First-principles data

Calculations on the neutral point defect Va(Al) (next to 4 P) in triclinic Al2In2P3As (P1) (under +0.5% of biaxial strain in the (001) plane (on the ordered crystal's own axes), 32-atom cell) with PBEsol (remark: doubtful) yield a total magnetization of the cell of 0.221 Bohr magnetons and a maximum local spin moment of 0.035 Bohr magnetons.
Calculations on rhombohedral GaIn2AlO6 (R3) with PBEsol yield a G_H of 86.65 GPa, an E_VRH of 223.8 GPa, a C11 of 348.1 GPa, a C12 of 157.2 GPa, a C13 of 99.19 GPa and a C33 of 243.9 GPa.
Measurements on Cd8Au5 (I-43m) find a = 10.03 Å. Calculations on cubic Cd8Au5 (I-43m) with r2SCAN yield a unit-cell parameter a of 10.00 Å.
As measured, Zr0.5Ti0.5O2 (alloy, Pbcn) has a band gap of 3.65 eV (diffuse reflectance at room temperature). Calculations on monoclinic ordered Zr0.5Ti0.5O2 (C2/m) with HSE06 yield a calculated bandgap energy of 4.25 eV.
With MACE-MPA-0 (machine-learned potential), we obtain for the (1 0 0) tetragonal NbSiAs surface (P4/nmm) (5.2 Å film) a γ_surf of 1.89 J/m².
Calculations on tetragonal Ni2CoRuSi8 (P4/mmm) with PBE yield a unit-cell parameter a of 5.524 Å and a unit-cell edge length c of 5.379 Å.
With LDA, we obtain for a nanosheet of monoclinic PtHfS2Se2 (Pm) (1 layer) a m_e* of 0.39 m_e.
Experiment gives PbSe (Fm-3m) an electron affinity of 4.2 eV. Calculations on a nanosheet of orthorhombic PbSe (Cmcm) (3 layers) with HSE06@PBE yield an E_vac − E_CBM of 3.35 eV.
With r2SCAN, we obtain for the (1 1 0) B2 AlRu surface (Pm-3m) (8.5 Å film) an electron work function of 4.73 eV.
Calculations on the (100) surface of Na4MgTe2Cl2 (I4/mmm) (5.9 Å film) with PET-OMat-S+D3(BJ) (machine-learned potential) yield a γ_surf of 0.24 J/m².
Calculations on a neutral Tl interstitial in PtTl2 (I4/mcm) (24-atom cell, Tl-rich) with r²SCAN+SOC (remark: doubtful: it includes the strain energy of another functional's geometry) yield an E_form of 2.03 eV.
With PBE, we obtain for a neutral O vacancy (site 1 of 6) in HfZr3O8 (Amm2) (24-atom cell) a greatest distance moved by any host atom of 0.096 Å.
Calculations on the (1 1 0) tetragonal InYN2 surface (P4/mmm) (7.2 Å film) with PBEsol yield a γ_surf of 0.95 J/m².
With PET-OMat-S (machine-learned potential), we obtain for TaNbP2 (Imm2) a volume per atom of 16.1 Å³ per atom.
Calculations on the (0 1 0) FeB-type TiSi surface (7.3 Å film) with PBEsol (remark: doubtful: it includes the strain energy of another functional's geometry) yield a γ_surf of 2.15 J/m².
With vdW-DF2, we obtain for the neutral point defect Va(Al) (6-fold site) in monoclinic Al2GaInO6 (Cm) (30-atom cell, from the pure elements) (remark: doubtful: it includes the strain energy of another functional's geometry) an E_form of 11.80 eV.